Simulation summary

Sc₂TaNbN₄(112̄0) surface (P6̄m2) (7.7 Å thick layer) was studied in PET-MAD-S 1.6 (machine-learned potential), where its surface formation energy equals 3.11 J/m2.

ordered SnS₁.₅Se₀.₅ (Cm) was studied in DFT-LDA (remark: doubtful: it includes the strain energy of another functional's geometry), where its ΔEf equals -0.47 eV atom⁻¹.

A free-standing 2D crystal of AsSbBr₃I₃ was studied in PBE0@PBE (remark: doubtful), where its electron affinity (EA) equals 3.33 eV.

Within PBE+D3, ordered Sn₀.₅Si₀.₅O₂(100) surface (P4̄2₁m) (6.8 Å thick layer) (remark: doubtful: it includes the strain energy of another functional's geometry) is found to have a surface formation energy of 1.11 J/m2.

Experiment gives InNbO4 (P2/c) a volume of 11.96 Å³/atom (diffraction). Within DFT (PBEsol), InNbO4 (P2/c) is found to have an atomic volume of 12.1 Å^3/atom.

YPtGa₃ (I4̄m2) was studied in DFT (PBE), where its N(E) within ~0.4 eV of EF equals 0.390 states/eV per atom.

fluorite-type SrF₂ was studied in r²SCAN+D3(BJ)-ATM, where its theoretical VBM–CBM gap equals 7.64 eV.

A free-standing 2D crystal of Hf₂SSeTe₂ (Cm) (1 monolayer) was studied in PBE+D3(BJ), where its ΔEf equals -1.03 eV atom⁻¹.